Crystal	Space group	Case	Functional	Remark	Result	measured
orthorhombic In2Al2P2AsSb	Pmm2	-	r2SCAN	-	hole effective mass (harmonic mean over directions) 0.189 m_e	-
GaAlN2	-	(11-20) film, about 8 Å thick, with B for the outermost Ga	RPBE	-	CBM depth below vacuum 2.89 eV	-
orthorhombic MoTi(010) surface	Cmmm	t_film = 4.6 Å	PBEsol	-	N(E) within ~0.2 eV of EF 1.097 states/eV per atom	-
PdNiGe2	Pmn21	-	PBEsol	-	unit cell dimension a 3.518 Å; cell parameter along the b axis 5.537 Å; unit cell dimension c 5.979 Å; calculated density 8.850 g/cc; mean NN distance 2.406 Å; separation of the closest pair of atoms 2.398 Å	-
trigonal Sn2CuAu(11-20) surface	P312	t_film = 3.7 Å	LDA	-	calculated band gap 0.00 eV	-
orthorhombic Al3P2As	C222	neutral interstitial aluminum (Al_i), 24-atom host supercell, chemical potentials taken from the elemental phases	r2SCAN	doubtful: it includes the strain energy of another functional's geometry	ΔEf 4.15 eV	-
monoclinic SrC2	-	neutral carbon vacancy (VC), calculated in a cell of 24 atoms	PBE	-	calculated HOMO-LUMO energy gap ΔEHL 0.469 eV	-
monoclinic PtSnTiSe6	Cm	-	PBE	doubtful: it includes the strain energy of another functional's geometry	formation energy -0.56 eV atom⁻¹	-
monoclinic NbYO4	P21	-	PBE0@PBE	-	calculated smallest direct gap 5.786 eV	NbYO4 (C2/c): optical gap = 4.3 eV (luminescence excitation spectrum)
2H-WSe2	P63/mmc	(0001) biaxial strain, ε∥ = +2.4%	PBE0	doubtful: the step to a band edge, which was taken from another method's bands, may not hold here	calculated largest gap near EF 2.038 eV; calculated HOMO-LUMO energy gap ΔEHL 2.038 eV	WSe2 (P63/mmc): band gap = 1.2 eV (n-type)
tetragonal GeSi2C2Sn	I-4m2	germanium-site bismuth (BiGe), substituted fraction x = 1/5	revPBE	-	N(E) within ~0.4 eV of EF 0.135 states/eV per atom	-
rhombohedral AlBN2	R3m	neutral nitrogen vacancy (VN) (next to 1 B), calculated in a cell of 28 atoms	HSE06@PBE	-	calculated largest gap near EF 2.138 eV; calculated HOMO-LUMO energy gap ΔEHL 1.332 eV; total spin moment ms of the cell 1 μ_B; largest single-site spin moment (m_max) 0.087 μ_B	-
FeTi2S4	C2/m	(001) surface, 15.0 Å film	PBEsol	doubtful	E_vac − EF 5.01 eV	-
tetragonal PbO	P4/nmm	ultrathin sheet, 2-layer stack	r2SCAN+rVV10	-	CBM depth below vacuum 2.22 eV	-
Co2PtNi	Pmmm	-	SevenNet-0 (machine-learned potential)	-	formation energy -0.01 eV atom⁻¹	-
cubic NiO	Fm-3m	-	LDA	-	N(E) within ~0.4 eV of EF 1.119 states/eV per atom; largest single-site spin moment (m_max) 0.000 μ_B	ordered moment = 2.2 μB (for Ni, 300 K, magnetic X-ray scattering)
In3Se2S	Cm	sheet, 2 layers	PBE+D3(BJ)	-	cleaving energy 0.32 J/m²	-
orthorhombic ZrHfCo4Si4	Cmmm	-	LDA	-	formation energy -0.90 eV atom⁻¹	-
rhombohedral NiCoVSi3	R3m	neutral silicon on the cobalt site (Si_Co) (next to 7 Si and 1 V), 36-atom host supercell, chemical potentials taken from the elemental phases	SevenNet-l3i5 (machine-learned potential)	-	ΔEf 2.55 eV	-
SnGe3Si8	P3m1	neutral Si vacancy (site 3 of 8), 36-atom cell, from the pure elements	optB88-vdW	doubtful: it includes the strain energy of another functional's geometry	ΔEf 0.58 eV	-
CdHg2Zn2Te5	Imm2	(010) surface, 8.9 Å film	r2SCAN	-	CBM depth below vacuum 4.02 eV	-
rhombohedral CuBa2O2Cl	R-3m	neutral interstitial oxygen (O_i), 24-atom host supercell, chemical potentials taken from the elemental phases	MACE-MPA-0 (machine-learned potential)	-	ΔEf -1.22 eV	-
orthorhombic TaLaO4	-	neutral interstitial lanthanum (La_i), calculated in a cell of 24 atoms	PBE	-	calculated largest gap near EF 2.436 eV; calculated HOMO-LUMO energy gap ΔEHL 0.000 eV	-
orthorhombic NiPtGe2(010) surface	Pmc21	t_film = 6.1 Å	PBE	-	N(E) within ~0.2 eV of EF 0.626 states/eV per atom	-
Ba2OS	R-3m	neutral O vacancy, 28-atom cell	PBEsol	-	average nearest-neighbor outward relaxation at the defect site 0.178 Å; largest displacement magnitude among host-lattice atoms 0.186 Å	-
TeMoO6	P4mm	-	PBE	-	V/N 14.0 Å3/atom	-
RuCo2IrSi8	Cmmm	-	revPBE	doubtful: it includes the strain energy of another functional's geometry	formation energy -0.33 eV atom⁻¹	-
GaN(11-20) surface	-	t_film = 8.0 Å	PBE0@PBE	-	E_vac − E_VBM 7.08 eV	GaN (P63mc): ionisation energy = 7.5 eV (p-type; sum of electron affinity and band gap)
monoclinic PtP2SnSe6	C2	ultrathin sheet, 1-layer-thick film	r2SCAN	-	E_vac − E_VBM 5.59 eV	-
AlSb	F-43m	Te substituting for Sb, 6.25% Te	PBE	-	calculated largest gap near EF 1.072 eV; calculated HOMO-LUMO energy gap ΔEHL 0.000 eV	undoped AlSb (F-43m): band gap = 1.65 eV (indirect)
tetragonal Pb2SSe(100) surface	P4/nmm	t_film = 4.3 Å	HSE06@PBE	-	E_vac − E_VBM 5.22 eV	-
Sb8PTe11	-	sheet	PBE	doubtful	largest single-site spin moment (m_max) 0.009 μ_B	-